{"formula": "D022 TaAl₃", "xc": "hybrid DFT (HSE06)", "electronic density of states near the Fermi level (within about 0.2 eV) [states/eV per atom]": 0.098}
{"formula": "Rh2ZnGe", "sg": "P4/mmm", "xc": "HSE12s", "electronic density of states near the Fermi level (within about 0.2 eV) [states/eV per atom]": 0.298, "mean Fermi speed [10⁵ m/s]": 5.553}
{"formula": "Al₄AsSbBi₂", "sg": "#10", "case": "P = 0.5 GPa", "xc": "hybrid DFT (HSE06)", "electronic density of states near the Fermi level (within about 0.2 eV) [states/eV per atom]": 0.372}
{"formula": "RuGe2", "sg": "C2/m", "xc": "WC", "electronic density of states near the Fermi level (within about 0.2 eV) [states/eV per atom]": 0.240}
{"formula": "BeGaB", "sg": "#216", "xc": "AM05", "electronic density of states near the Fermi level (within about 0.2 eV) [states/eV per atom]": 0.045, "G_Hill [GPa]": 113.7, "Hill Young's modulus E_H [GPa]": 271.0, "elastic stiffness c11 [GPa]": 328.2, "elastic stiffness c12 [GPa]": 55.33, "elastic stiffness c44 [GPa]": 100.7}
{"formula": "Si3C", "sg": "P3m1", "xc": "HISS", "electronic density of states near the Fermi level (within about 0.2 eV) [states/eV per atom]": 0.092}
{"formula": "CaMgAgY", "sg": "F-43m", "xc": "LDA+U+SOC", "electronic density of states near the Fermi level (within about 0.2 eV) [states/eV per atom]": 0.729}
{"formula": "TiCrRu₅Ir", "sg": "#38", "case": "P = 16 GPa", "xc": "DFT (PBEsol)", "electronic density of states near the Fermi level (within about 0.2 eV) [states/eV per atom]": 0.968}
{"formula": "NbCuNi6", "sg": "Cmmm", "case": "-3% biaxial strain in the (001) plane, other dimensions held", "xc": "HSE12", "electronic density of states near the Fermi level (within about 0.2 eV) [states/eV per atom]": 0.259, "strain energy per atom [meV per atom]": 33.08, "mean biaxial stress (tension positive) [GPa]": -16.70}
{"formula": "Zr4CN3", "sg": "I4/mmm", "xc": "r²SCAN+rVV10+SOC", "electronic density of states near the Fermi level (within about 0.2 eV) [states/eV per atom]": 0.274}
{"formula": "Sb4AlNAs4", "sg": "I-4", "case": "on the lattice of Sb4GaNAs4", "xc": "DFT (r2SCAN)", "electronic density of states near the Fermi level (within about 0.2 eV) [states/eV per atom]": 0.073}
{"formula": "Hf₂TaSe₄Te₂", "sg": "#156", "xc": "r²SCAN+D3(BJ)", "electronic density of states near the Fermi level (within about 0.2 eV) [states/eV per atom]": 0.348}
{"formula": "Mn₂GaC", "sg": "#194", "case": "constrained to the Mo₂GaC lattice", "xc": "hybrid DFT (HSE06)", "electronic density of states near the Fermi level (within about 0.2 eV) [states/eV per atom]": 0.346, "spin polarization ratio near the Fermi energy [%]": 8.14, "max. atomic spin moment m_s [Bohr magnetons]": 3.471, "expt.": "Mn2GaC (P63/mmc): ordered moment 1.51 μB (film, 150 nm, for Mn, 300 K, neutron diffraction)"}
{"formula": "BaPtGa", "sg": "#129", "xc": "vdW-DF-C09", "electronic density of states near the Fermi level (within about 0.2 eV) [states/eV per atom]": 0.697}
{"formula": "ZnGa₃Si₄", "sg": "#44", "case": "constrained to the ZnGa₃Al₄ lattice", "xc": "hybrid DFT (HSE06)", "electronic density of states near the Fermi level (within about 0.2 eV) [states/eV per atom]": 0.354}
{"formula": "YScAu", "sg": "#107", "xc": "HSEsol", "electronic density of states near the Fermi level (within about 0.2 eV) [states/eV per atom]": 0.617, "mean Fermi speed [10⁵ m/s]": 3.970}
{"formula": "Heusler TiCu₂Al", "case": "-3% uniaxial deformation along [110]", "xc": "DFT (LDA)", "electronic density of states near the Fermi level (within about 0.2 eV) [states/eV per atom]": 0.399, "mean Fermi speed [10⁵ m/s]": 5.076, "strain energy per atom [meV per atom]": 6.051, "uniaxial stress σ (positive in tension) [GPa]": -5.131}
{"formula": "ZnAsP", "sg": "#8", "xc": "DFT (PBEsol)", "electronic density of states near the Fermi level (within about 0.2 eV) [states/eV per atom]": 0.329, "mean Fermi speed [10⁵ m/s]": 8.826}
{"formula": "TaMoVCrC₂", "sg": "#99", "xc": "HSEsol", "electronic density of states near the Fermi level (within about 0.2 eV) [states/eV per atom]": 0.404, "G_Hill [GPa]": 194.1, "Hill Young's modulus E_H [GPa]": 481.8, "elastic stiffness c11 [GPa]": 560.4, "elastic stiffness c12 [GPa]": 241.1, "elastic stiffness c13 [GPa]": 153.2}
{"formula": "NbCd₃", "sg": "#221", "xc": "hybrid DFT (HSE06)", "electronic density of states near the Fermi level (within about 0.2 eV) [states/eV per atom]": 0.326, "mean Fermi speed [10⁵ m/s]": 6.445}
{"formula": "Ti₅Sn", "sg": "#65", "xc": "HISS", "electronic density of states near the Fermi level (within about 0.2 eV) [states/eV per atom]": 0.580}
{"formula": "CoAu₅", "sg": "#65", "xc": "r²SCAN-L", "remark": "not the ground state", "electronic density of states near the Fermi level (within about 0.2 eV) [states/eV per atom]": 0.334, "spin polarization ratio near the Fermi energy [%]": -17.84, "max. atomic spin moment m_s [Bohr magnetons]": 1.923}
{"formula": "Ga₃AsBi₂", "sg": "#119", "xc": "LAK", "electronic density of states near the Fermi level (within about 0.2 eV) [states/eV per atom]": 0.025}
{"formula": "Zr₃AuAl₃Si₂", "sg": "#189", "xc": "optB86b-vdW", "electronic density of states near the Fermi level (within about 0.2 eV) [states/eV per atom]": 0.596}
{"formula": "Nb2W5", "sg": "R-3m", "case": "-0.5% biaxial strain in the (0001) plane", "xc": "DFT (PBEsol)", "electronic density of states near the Fermi level (within about 0.2 eV) [states/eV per atom]": 0.402, "strain energy per atom [meV per atom]": 1.080, "mean biaxial stress (tension positive) [GPa]": -2.088}
{"formula": "ZrSi2CGe2", "sg": "Imm2", "case": "+1.5% biaxial strain in the (100) plane", "xc": "DFT (PBEsol)", "electronic density of states near the Fermi level (within about 0.2 eV) [states/eV per atom]": 0.324, "mean biaxial stress (tension positive) [GPa]": 3.547}
{"formula": "NbMoNiAl", "sg": "#216", "xc": "DFT (PBEsol)", "electronic density of states near the Fermi level (within about 0.2 eV) [states/eV per atom]": 0.621, "mean Fermi speed [10⁵ m/s]": 2.449, "G_Hill [GPa]": 62.48, "Hill Young's modulus E_H [GPa]": 169.1, "elastic stiffness c11 [GPa]": 267.4, "elastic stiffness c12 [GPa]": 153.4}
{"formula": "BaScNi₂Si₂", "sg": "#99", "xc": "DFT (PBEsol)", "electronic density of states near the Fermi level (within about 0.2 eV) [states/eV per atom]": 0.762, "G_Hill [GPa]": 27.94, "Hill Young's modulus E_H [GPa]": 70.73, "elastic stiffness c11 [GPa]": 127.0, "elastic stiffness c12 [GPa]": 20.54, "elastic stiffness c13 [GPa]": 37.82}
{"formula": "hexagonal Ni₃Sn", "case": "+1.6% isotropic strain within the (101̄0) plane", "xc": "r²SCAN+rVV10", "electronic density of states near the Fermi level (within about 0.2 eV) [states/eV per atom]": 0.600, "strain energy per atom [meV per atom]": 6.507, "mean biaxial stress (tension positive) [GPa]": 5.147}
{"formula": "MgYCu₄", "sg": "#216", "xc": "r²SCAN-L", "electronic density of states near the Fermi level (within about 0.2 eV) [states/eV per atom]": 0.441}
{"formula": "AgCuGa", "sg": "#187", "xc": "r²SCAN+D3(BJ)", "electronic density of states near the Fermi level (within about 0.2 eV) [states/eV per atom]": 0.258, "mean Fermi speed [10⁵ m/s]": 9.925}
{"formula": "TaNb₂Ru", "sg": "#216", "xc": "rMS-RPBEl", "electronic density of states near the Fermi level (within about 0.2 eV) [states/eV per atom]": 0.604, "mean Fermi speed [10⁵ m/s]": 5.022}